When WSSe (P3m1) is calculated with PBEsol (remark: doubtful: it includes the strain energy of another functional's geometry), the E_form is -0.74 eV/atom.
When a bismuth substitutional on titanium (Bi_Ti) in Hf3TiS5Se3 (P3m1) (1 in 4) is calculated with PBE+D3(BJ), the calculated largest Eg near the Fermi energy is 0.292 eV and the calculated occupied-unoccupied gap is 0.000 eV.
We ran RPBE on the (010) surface plane of NbVO5 (niobium vanadium oxide) (Cm) (7.5 Å film) (remark: doubtful: it includes the strain energy of another functional's geometry) and found that its γ_surf is 0.28 J/m^2.
When a neutral scandium vacancy (V_Sc) (site 2 of 2) in Sc3InN4 (scandium indium nitride) (Cmmm) (32-atom cell, from the pure elements) is calculated with PBE (remark: doubtful: it includes the strain energy of another functional's geometry), the defect formation energy is 8.84 eV.
When B1 ScSb is calculated with PBEsol (remark: doubtful: it includes the strain energy of another functional's geometry), the E_form is -0.98 eV/atom. When it is measured, the formation enthalpy is -224 kJ/mol (298 K, direct synthesis calorimetry).
We ran PBE on a neutral In-on-As antisite (site 2 of 3) in InAlPAs (Pm) (24-atom cell, from the pure elements) and found that its defect formation energy is 2.67 eV.
We ran r2SCAN on Si4GeC2Sn (Cm) and found that its DOS within ~0.4 eV of EF is 0.107 states/eV per atom.
When the (010) surface of PtCu2 (P21/m) (4.1 Å film) is calculated with PBEsol, the γ_surf is 2.11 J/m^2.
We ran PBE on the (0001) surface plane of hcp Zn (7.0 Å film) and found that its E_vac − EF is 4.20 eV. As measured, it has a work function of 4.26 eV ((0001) face, photoelectric).
When Sn4Si3GeO16 (Imm2) is calculated with HSE06, the calculated band-gap energy is 3.32 eV.
We ran PBEsol on Zn substituting for Ni in FeCoNi (I4mm) (11.1% Zn) and found that its unit-cell edge length a is 2.459 angstrom, its c-axis length is 10.63 angstrom, its average distance from the impurity site to the 12 nearest atoms is 2.506 angstrom and its relative change in volume per atom is 0.474 %.
We ran PBEsol on a neutral oxygen vacancy (V_O) (4-fold site) in InMnO3 (indium manganese oxide) (P63/mmc) (30-atom cell) (remark: not the ground state) and found that its average outward relaxation of the first-neighbor shell around the defect is -0.061 angstrom and its largest displacement magnitude among host-lattice atoms is 0.090 angstrom.